DFT results

Task: estimate the HSE06 hybrid DFT result for monoclinic Cu2ZnGeTe3S [Cm] (under uniaxial strain of +2.4% in the [010] direction).
Answer: calculated smallest direct gap 0.592 eV

Task: estimate the HSE06 hybrid DFT result for tetragonal Ba2HfS2Se2 [I4/mmm].
Answer: calculated smallest direct gap 1.444 eV

Task: estimate the HSE06 hybrid DFT result for tetragonal Zn4SSe3 [I-42m] (under uniaxial strain of +1% in the [001] direction).
Answer: calculated smallest direct gap 2.588 eV

Measurements on unstrained TeO2 (alpha-TeO2 (paratellurite), P41212) find a smallest direct gap of 3.79 eV (powder, diffuse reflectance spectroscopy).
Task: estimate the AM05 result for TeO2 [Fdd2] (+4.5% shear strain between [100] and [010]).
Answer: calculated smallest direct gap 3.779 eV

Task: estimate the HLE17 result for Ca4AsSeSCl [I-4m2] (-1% uniaxial strain along [100]).
Answer: calculated smallest direct gap 1.932 eV

Task: estimate the WC result for MgHg2S3 [Cc] (+1.2% uniaxial strain along [010]).
Answer: calculated smallest direct gap 0.711 eV

Q: What does r2SCAN meta-GGA give for Mg5Se4Te [R3m]?
A: The calculated smallest direct gap is 2.166 eV.

Q: What does HSE06 hybrid DFT give for tetragonal MgZn2WN4 [I-42m]?
A: The calculated smallest direct gap is 3.564 eV.

Task: estimate the HSE06+D3 result for ZrSSe [P21/m] (+0.75% biaxial strain in the (100) plane).
Answer: calculated smallest direct gap 1.685 eV, energy relative to the unstrained cell 1.301 meV/atom and mean in-plane stress, positive in tension 1.064 GPa

Q: What does GW (G0W0@r²SCAN) give for tetragonal AlGe2Sb [I-42d] (keeping the GaGe2Sb lattice)?
A: The calculated smallest direct gap is 0.951 eV.

Task: estimate the N12-SX result for trigonal KMgRhCl6 [P312].
Answer: calculated smallest direct gap 3.745 eV

Q: What does r2SCAN meta-GGA give for orthorhombic Cs2PdS2 [Immm]?
A: The calculated smallest direct gap is 1.651 eV.

Task: estimate the DFT (PBEsol) result for rhombohedral Cd3In2O6 [R3m] (keeping the Mg3In2O6 lattice) (remark: doubtful: the gap is so narrow that the bands may be crossed or inverted).
Answer: calculated smallest direct gap 0.097 eV

Task: estimate the HSE06 hybrid DFT result for Rb2LuBiS4 [P2/m] (at 4 GPa).
Answer: calculated smallest direct gap 3.066 eV

Experiment gives Bi2O3 (β, tetragonal, P-421c) a band gap of 2.58 eV.
Task: estimate the HSE06 hybrid DFT result for HP-Bi2O3.
Answer: calculated smallest direct gap 2.732 eV

Task: estimate the r2SCAN meta-GGA result for tetragonal MgTeO4 [I-4].
Answer: calculated smallest direct gap 3.757 eV

Q: What does DFT (PBEsol) give for 2H-YCuO2 [P63/mmc] (+0.8% biaxial strain in the (10-10) plane)?
A: The calculated smallest direct gap is 2.658 eV.

Q: What does evGW0@PBEsol give for orthorhombic YNaSSe [Cmmm]?
A: The calculated smallest direct gap is 3.150 eV.

Task: estimate the HSE06+D3(BJ) result for trigonal GaAlSeS [P3m1] (-1% (0001) biaxial strain).
Answer: calculated smallest direct gap 2.996 eV

Q: What does r²SCAN0 give for rhombohedral CaAl2As2 [R-3m] (keeping the CaIn2As2 lattice)?
A: The calculated smallest direct gap is 1.395 eV.

Task: estimate the DFT (PBEsol) result for trigonal YTlGeI6 [P312].
Answer: calculated smallest direct gap 2.739 eV

Task: estimate the HSE06+D3 result for hexagonal YHBr2 [P63/mmc] (-2.4% (0001) biaxial strain).
Answer: calculated smallest direct gap 4.832 eV, energy relative to the unstrained cell 10.38 meV/atom and mean in-plane stress, positive in tension -3.137 GPa

Task: estimate the DD-RSH-CAM result for double perovskite Ba2MgTeO6.
Answer: calculated smallest direct gap 5.560 eV

Experimentally, Al0.2Ga0.8As (alloy, F-43m) has a band gap of 1.76 eV (film, low temperature, -400 mV bias, photocurrent onset).
Task: estimate the DD-PBE0+SOC result for rhombohedral AlGa4As5 [R3m].
Answer: calculated smallest direct gap 1.040 eV

Experiment gives unstrained PtS (P42/mmc) an optical gap of 0.8 eV (298 K).
Q: What does HSE06 hybrid DFT give for tetragonal PtS [P42/m] (under uniaxial strain of -1.5% in the [110] direction)?
A: The calculated smallest direct gap is 1.302 eV.

Q: What does GLLB-SC give for hexagonal PCl3 [P63] (external pressure of 1 GPa)?
A: The calculated smallest direct gap is 6.145 eV.

Task: estimate the DD-r²SCANH result for monoclinic Li2ThSnSe4 [P2/m] (-3% biaxial strain in (001), no Poisson relaxation).
Answer: calculated smallest direct gap 1.387 eV

Q: What does HSE06 hybrid DFT give for Cs2HgClBr3 [Immm] (-0.5% biaxial strain in the (100) plane)?
A: The calculated smallest direct gap is 3.132 eV.

Task: estimate the DD-RSH-CAM+SOC result for Mg2SrWO6 [C2/m].
Answer: calculated smallest direct gap 6.259 eV

Q: What does HISS give for rhombohedral HgSc4As4S [R3m]?
A: The calculated smallest direct gap is 2.612 eV and the hole mass (harmonic mean over directions) is 2.355 m_e.

Task: estimate the evGW@r²SCAN result for Ga3AlAs2Sb2 [Pmm2] (on the lattice of Ga3AlP2Sb2).
Answer: calculated smallest direct gap 1.191 eV

Q: What does PBE0 give for tetragonal Mg2SSe [I-42d]?
A: The calculated smallest direct gap is 4.630 eV.